Simulation summary

Q: What does SCAN give for MoWN<sub>2</sub> (space group P-3m1)?
A: The calculated VBM–CBM gap is 0.00 eV.

In experiments on unstrained CuAlS2 (I-42d), the volume is 18.57 Å³/atom (diffraction).
Q: What does PBE give for chalcopyrite copper aluminium disulphide (space group I-42d) (under uniaxial strain of +3% in the [100] direction)?
A: The volume is 19.0 Å^3/atom.

Q: What does SCAN give for In<sub>8</sub>IrLa<sub>2</sub> (space group P4/mmm) ((001) in-plane biaxial strain of +3.6%)?
A: The D(E) averaged from about 0.4 eV below to about 0.4 eV above E<sub>F</sub> is 0.406 states/eV per atom, the strain energy E<sub>s</sub> is 21.73 meV/atom and the mean biaxial stress (tension positive) is 3.737 GPa.

Task: estimate the r2SCAN result for Mg<sub>2</sub>Sr (space group Cmcm) (remark: doubtful: it includes the strain energy of another functional's geometry).
Answer: structural energy difference relative to the P63/mmc form 86.13 meV/atom

In the lab, GaAs (P63mc) shows a highest zone-centre phonon of 267 cm⁻¹ (nanostructure, Raman scattering at room temperature).
Q: What does GFN1-xTB (tight binding) give for wurtzite GaAs (space group P63mc) (+2.4% biaxial strain in the (0001) plane) (remark: without LO-TO splitting)?
A: The highest-frequency Γ mode without LO–TO splitting is 207 cm-1.

Task: estimate the PBE result for Al<sub>3</sub>AsS<sub>3</sub> (space group R3m).
Answer: calculated VBM–CBM gap 0.00 eV

As measured, unstrained CaCl2 (Pnnm) has a band gap of 10.5 eV (single crystal, XPS and quantum yield).
Task: estimate the GW (G0W0 from PBE) result for calcium dichloride (space group Fm-3m) (in the unit cell of SrCl<sub>2</sub>).
Answer: calculated E<sub>g</sub>^dir 7.385 eV

Q: What does PBEsol give for TiAl<sub>2</sub>SrO<sub>6</sub> (space group R32) (pressure: 12 GPa)?
A: The calculated E<sub>g</sub>^dir is 2.013 eV.

Task: estimate the PBE+D3(BJ) result for AgSbCl<sub>4</sub> (space group C2/m) ((100) in-plane biaxial strain of +2%) (remark: doubtful).
Answer: hole effective mass (harmonic mean over directions) 2.241 mₑ

Q: What does PBE give for MoZrN<sub>2</sub> (space group P-6m2)?
A: The D(E) averaged from about 0.2 eV below to about 0.2 eV above E<sub>F</sub> is 0.256 states/eV per atom and the Fermi velocity averaged over the Fermi surface is 2.214 10⁵ m/s.

Task: estimate the PET-MAD-S 1.6 (machine-learned potential) result for Al<sub>2</sub>ScInO<sub>6</sub> (space group P2<sub>1</sub>/c) ((001) in-plane biaxial strain of +0.5%).
Answer: strain energy E<sub>s</sub> 0.508 meV/atom and mean biaxial stress (tension positive) 1.452 GPa

Measurements on MgGeN2 (Pna21) find a = 5.502, b = 6.625, c = 5.184 Å (293 K, powder XRD, on the paper's own axes). Measurements on unstrained MgGeN2 (Pna21) find a density of 4.41 g/cm³ (X-ray density, X-ray powder diffraction).
Task: estimate the PBEsol result for orthorhombic magnesium germanium nitride (space group Pna2<sub>1</sub>) ((001) in-plane biaxial strain of -0.75%).
Answer: lattice constant a 5.458 Å, b-axis length 6.570 Å, c-axis lattice parameter 5.199 Å, theoretical density 4.452 g cm⁻³, average nearest-neighbor distance ⟨d<sub>NN</sub>⟩ 1.906 Å and min. N–1NN distance 1.849 Å

Q: What does MACE-MPA-0 (machine-learned potential) give for InScLu<sub>2</sub>N<sub>4</sub> (space group I-4m2) ((110) in-plane biaxial strain of -2.25%)?
A: The strain energy E<sub>s</sub> is 18.16 meV/atom and the mean biaxial stress (tension positive) is -10.49 GPa.

Q: What does PET-OMAD-S (machine-learned potential) give for RuNb<sub>2</sub>ZrSi<sub>4</sub> (space group Pm) (remark: without LO-TO splitting)?
A: The highest-frequency Γ mode without LO–TO splitting is 421 cm-1.

Task: estimate the PET-OMAD-S+D3(BJ) (machine-learned potential) result for HgSr<sub>2</sub>B<sub>2</sub>O<sub>6</sub> (space group R-3m) ((0001) in-plane biaxial strain of -3%).
Answer: strain energy E<sub>s</sub> 19.79 meV/atom and mean biaxial stress (tension positive) -8.757 GPa

Task: estimate the PBE+D3(BJ) result for ReSSe (space group P-3m1).
Answer: E<sub>f</sub> -0.26 eV atom⁻¹

Task: estimate the PBEsol result for ZrGeO4 (space group C2/m) (on the lattice of ZrTiO4).
Answer: minimum optical phonon frequency ω<sub>min</sub> at the Γ point (imaginary modes negative) -121.6 cm-1

Q: What does PET-MAD-S 1.6 (machine-learned potential) give for GaScSb<sub>2</sub> (space group R-3m)?
A: The B<sub>0</sub> is 63 GPa.

Q: What does MACE-MPA-0 (machine-learned potential) give for NiCo<sub>3</sub> (space group P2/m)?
A: The B<sub>0</sub> is 210 GPa.

Task: estimate the PBE result for delafossite CuAlO2 (space group R-3m).
Answer: effective mass of electrons 0.61 mₑ

Experiment gives unstrained B (R-3m) a volume of 7.32 Å³/atom (diffraction).
Q: What does PBEsol give for alpha-B (space group R-3m) (-2.4% biaxial strain in the (10-10) plane)?
A: The volume is 6.9 Å^3/atom.

In experiments on PbTe (Fm-3m), a = 6.45 Å (cubic NaCl type, 300 K) and the density is 8.219 g/cm³ (NaCl-type).
Q: What does PBEsol give for rocksalt lead monotelluride?
A: The lattice constant a is 6.444 Å, the theoretical density is 8.311 g cm⁻³, the average nearest-neighbor distance ⟨d<sub>NN</sub>⟩ is 3.222 Å and the smallest separation between any lead atom and another atom is 3.222 Å.

Task: estimate the PET-OMat-S (machine-learned potential) result for CrTaN<sub>2</sub> (space group Imm2).
Answer: Hill shear modulus 194.4 GPa, Young's modulus E in the Hill approximation 492.7 GPa, ν (Hill average) 0.267, polycrystalline longitudinal elastic wave velocity v<sub>l</sub> 7.355 km/s, shear sound speed (polycrystalline) 4.145 km/s and elastic Debye temperature θ<sub>D</sub> 646.5 K

Q: What does PBEsol give for K<sub>6</sub>NCl<sub>3</sub> (space group Fm-3m)?
A: The theoretical density is 1.674 g cm⁻³, the average nearest-neighbor distance ⟨d<sub>NN</sub>⟩ is 2.911 Å, the lattice constant a is 11.21 Å and the average distance from the Cl site to its first coordination shell is 3.777 Å.